SOGGA11 predicts that Pb5Se7 in C2/m has a formation energy per atom of -0.2 eV per atom.
TM predicts that trititanium aluminide (Ti3Al) in No. 139 (remark: doubtful: it includes the strain energy of another functional's geometry) has a formation energy per atom of -0.3 eV per atom. Experimentally, Ti3Al (P63/mmc) has a formation enthalpy of -100 kJ/mol.
MACE-MPA-0 (machine-learned potential) predicts that Al3CuPt2 in No. 164 has a formation energy per atom of -0.7 eV per atom.
RPA@r2SCAN gives CrReB2 in No. 38 a formation energy per atom of -0.3 eV per atom.
PBEsol gives Ag2KPSe4 in No. 121 a formation energy per atom of -0.3 eV per atom.
r2SCAN gives ordered Cs0.25Li0.75Cl in No. 65 a formation energy per atom of -1.9 eV per atom.
vdW-DF-C09 predicts that Mo2VTiO6 in No. 146 (remark: doubtful: it includes the strain energy of another functional's geometry) has a formation energy per atom of -2.4 eV per atom.
r2SCAN predicts that Co3Ta8Si in No. 89 has a formation energy per atom of -0.3 eV per atom.
r2SCAN predicts that ordered PdSi0.75Ge0.25 in No. 6 has a formation energy per atom of -0.5 eV per atom.
PET-OMAD-S (machine-learned potential) predicts that Zn3STe2 in No. 36 has a formation energy per atom of -0.5 eV per atom.
HSE06 gives ordered Hf0.5Zr0.5TiNbN3 in No. 38 a formation energy per atom of -1.5 eV per atom.
RPA@r2SCAN predicts that Al3Co2Ni in No. 123 has a formation energy per atom of -0.5 eV per atom.